r2SCAN+rVV10 shifted to the HSE06 gap gives pyrargyrite (silver thioantimonite) a refractive index at 589 nm (across c) of 3.34 and a refractive index at 589 nm (along c) of 3.13. Experiment gives it a refractive index of 3.084 (at 671 nm, in the basal plane, lithium light) and a refractive index of 2.881 (at 671 nm, along c, lithium light).
r2SCAN+U predicts that Cl$_{8}$LiNa$_{4}$V (Cmmm) has a hole mass (along b) of 6.6 m_e, a hole mass (along a) of 11 m_e and a hole mass (along c) of 16 m_e.
r2SCAN+U+rVV10 gives Cl$_{6}$CuPd$_{2}$ (C2/c) a volume of 22.4 Å³/atom.
r2SCAN+U predicts that CaInMo$_{2}$O$_{8}$ (I$\bar{4}$) has a Neel temperature of 26 K, a mean field temperature of 64 K, a Curie Weiss temperature of -70 K, a magnon bandwidth of 34 meV and a fastest magnon speed of 18 km/s.
r2SCAN + spin-orbit coupling predicts that Bi$_{2}$CuScSe$_{5}$ (Cmc2$_{1}$) has a valence spin splitting of 2 meV, a valence spin splitting coefficient α of 0.07 eV Å, a conduction spin splitting of 42 meV and a conduction spin splitting coefficient α of 0.74 eV Å.
r²SCAN predicts that O$_{4}$PtRu (I4$_{1}$md) has a calculated band gap of 0.14 eV.
r²SCAN gives BiCm$_{3}$Sn$_{4}$O$_{14}$ (R$\bar{3}$m) a net moment of 7 μB per formula unit and a magnetisation of 0.27 T.
r2SCAN + spin-orbit coupling predicts that ClCoSe (P2$_{1}$/m) has a valence spin splitting of 0.00 meV, a valence spin splitting coefficient α of 0.00 eV Å, a conduction spin splitting of 0.00 meV and a conduction spin splitting coefficient α of 0.00 eV Å.
r2SCAN+rVV10 predicts that Sr2LaZn2As4 (C2/m) (remark: metallic, and in good metals electrons carry most of the heat) has a bulk over shear modulus of 1.65, a longitudinal sound speed of 4.31 km/s, a transverse sound speed of 2.49 km/s, a mean sound speed of 2.77 km/s, a Debye temperature of 283 K and a minimum lattice thermal conductivity of 0.61 W/(m K).
r²SCAN predicts that NiAs-type manganese antimonide has a resistivity times mean free path along worst axis of 16.6 ×10⁻¹⁶ Ω m² and a spin polarisation of current of 62 %.
r²SCAN predicts that AlBIr$_{2}$La (Cmcm) has a formation energy of -0.83 eV/atom.
r²SCAN predicts that InLa$_{2}$Pd$_{4}$Sn (P$\bar{3}$m1) has an interband ε2 (0.5 eV) of 87, an interband ε2 (0.75 eV) of 36, an interband ε2 (1 eV) of 23, an interband ε2 (1.25 eV) of 12, an interband ε2 (1.5 eV) of 11 and an interband ε2 (2 eV) of 5.8.